Computed values

r²SCAN predicts that Cu3AsTe2Se2 (C2) (uniaxial strain ε = +2% along [001]) has a lowest optical phonon frequency at Γ (imaginary shown as negative) of 57.90 cm⁻¹. r²SCAN gives Mg2PtZn (P63/mmc) a mean density of states in a window of roughly ±0.2 eV centred on EF of 0.429 states/eV per atom. GGA-PBEsol gives Na2AgF3 (Immm) a harmonic average of the effective mass of holes over crystal directions of 1.968 m0, a Voigt–Reuss–Hill shear modulus of 19.60 GPa, a VRH Young's modulus of 52.54 GPa, a Poisson's ratio νH in the Hill approximation of 0.340 and a longitudinal acoustic velocity (polycrystalline average) of 4.288 km/s. HISS predicts that HfTi2S2Se4 (P3m1) (in the unit cell of HfSn2S2Se4) has a theoretical min. direct gap of 1.148 eV. r²SCAN gives HfTiMoZn (F-43m) an enthalpy of formation of -0.13 eV/atom. rSCAN predicts that Ti2VZn (P4/mmm) has a mean density of states in a window of roughly ±0.2 eV centred on EF of 1.357 states/eV per atom and a mean magnitude of the group velocity on the Fermi surface of 2.485 10⁵ m/s. r²SCAN+SOC gives VPd3 (P4/mmm) a V/N of 14.4 Å³/atom. In the lab, VPd3 (I4/mmm) shows a volume of 14.34 Å³/atom (diffraction). r²SCAN-L predicts that GaAlNP (P3m1) has a V/N of 15.2 Å³/atom. GGA-PBEsol gives InGa6P7 (R3m) (remark: doubtful) an εs of 13.0. AM05 gives RbNaTa2O6 (Fm-3m) (in the unit cell of KNaTa2O6) a theoretical band gap Eg of 2.22 eV. r²SCAN predicts that VTiCN (R3m) (at 2.5 GPa) has a V/N of 9.2 Å³/atom. r²SCAN gives Ca5As8 (C2/m) a crystal density of 4.014 g/cm3, an average nearest-neighbor distance ⟨dNN⟩ of 2.633 Å, a unit cell dimension a of 7.184 Å, a b lattice parameter of 12.40 Å, a c-axis lattice parameter of 7.808 Å and a conventional unit-cell parameter β of 107.9 deg. GGA-PBEsol gives BaSrLi (I4mm) a single-crystal elastic constant C33 of 19.47 GPa, a single-crystal elastic constant C44 of 10.47 GPa, a directionally averaged bare plasma frequency of 2.715 eV, an in-plane Drude plasma frequency of 2.969 eV, a c-axis Drude plasma frequency of 2.116 eV and an orientationally averaged ρλ figure of merit of 23.20 10⁻¹⁶ Ω m². BLYP gives B2Al4AsSb5 (P3m1) a V/N of 26.5 Å³/atom. HSE gives Rh2ZnAl (Fm-3m) (+2% [001] uniaxial strain, lateral dimensions fixed) a lowest optical phonon frequency at Γ (imaginary shown as negative) of 192.2 cm⁻¹. r²SCAN gives cristobalite-type boron arsenate (remark: without LO-TO splitting) a highest-frequency Γ mode without LO–TO splitting of 983 cm⁻¹. GGA-PBEsol predicts that ZrTi2Pt3Si3 (P3m1) has a CBM effective mass of 0.47 m0. rVV10 gives LaRhAs (I41md) (biaxially strained by -2.25% in the (001) plane) a V/N of 22.5 Å³/atom. In the lab, unstrained LaRhAs (I41md) shows a volume of 21.84 Å³/atom (diffraction). r²SCAN+rVV10 predicts that SrMg3SnN4 (Cm) has a V/N of 14.0 Å³/atom. r²SCAN gives wolframite-type ScTaO4 (P2/c) (-1% uniaxial strain along [010]) a V/N of 11.6 Å³/atom. GGA-PBEsol gives ilmenite cadmium metastannate (biaxially strained by -2.4% in the (10-10) plane) (remark: without LO-TO splitting) a highest-frequency Γ mode without LO–TO splitting of 616 cm⁻¹. r²SCAN gives B6P (boron subphosphide) (R-3m) (under 15 GPa) a CBM effective mass of 0.36 m0. GGA-PBEsol predicts that ScNbO4 (scandium niobate) (P21/c) has a theoretical band gap Eg of 2.11 eV. Experimentally, ScNbO4 (P2/c) has an optical gap of 4.8 eV (from a fit with excitons, not a Tauc plot, at room temperature, by diffuse reflectance, on a powder). GGA-PBEsol predicts that LaGaGe (P6/mmm) has a V/N of 22.8 Å³/atom. rev-vdW-DF2 gives Tl2Ga2Se3Te (R3m) (remark: doubtful: the gap is so narrow that the bands may be crossed or inverted) a theoretical min. direct gap of 0.276 eV. GGA-PBEsol gives FeNi2HgN (P4/mmm) a V/N of 11.2 Å³/atom. PET-OMat-S (machine-learned potential) gives Al2CO (P-4m2) a Voigt–Reuss–Hill shear modulus of 102.3 GPa, a VRH Young's modulus of 250.0 GPa, a relative total energy (R-3m phase taken as zero) of -8.98 meV per atom, a Poisson's ratio νH in the Hill approximation of 0.222, a longitudinal acoustic velocity (polycrystalline average) of 9.757 km/s and a S-wave velocity of the polycrystalline material of 5.831 km/s. MACE-MPA-0 (machine-learned potential) gives In2Se (indium(I) selenide) (P-3m1) (-1.5% biaxial strain parallel to (11-20), zero out-of-plane strain) (remark: without LO-TO splitting) a highest-frequency Γ mode without LO–TO splitting of 104 cm⁻¹. PBEsol on HSE06 bands + spin-orbit coupling predicts that ZnTe (zinc telluride) (uniaxial strain ε = +2.4% along [110]) has an isotropic average of the electron mobility at T = 300 K of 1207 cm²/Vs, an electron mobility parallel to the applied stress at 300 K of 1217 cm²/Vs, an average μe perpendicular to the stress direction at T = 300 K of 1202 cm²/Vs, an isotropically averaged hole mobility (T = 300 K) of 189.2 cm²/Vs, a hole mobility along the stress direction at 300 K of 112.2 cm²/Vs and a mean transverse hole mobility μh (⊥ loading axis, T = 300 K) of 227.7 cm²/Vs. Measurements on unstrained ZnTe (zinc blende, F-43m) find a hole mobility of 100 cm²/(V s) (approximate). Measurements on unstrained ZnTe (zincblende, F-43m) find an electron mobility of 340 cm²/(V s) (300 K, intrinsic). PET-OMat-S (machine-learned potential) gives B5P3AsSb (R3m) (+1.8% shear strain between [1-100] and [0001]) a lowest optical phonon frequency at Γ (imaginary shown as negative) of 88.47 cm⁻¹. r²SCAN predicts that SrCa2Cu (P4mm) (on the lattice of SrCa2Au) has an electrical resistivity at 300 K of 22.6 micro-ohm cm. GGA-PBEsol predicts that Cs2K2Mg4SbAs3 (I4mm) (+1.5% biaxial strain parallel to (001), zero out-of-plane strain) has a theoretical min. direct gap of 1.024 eV.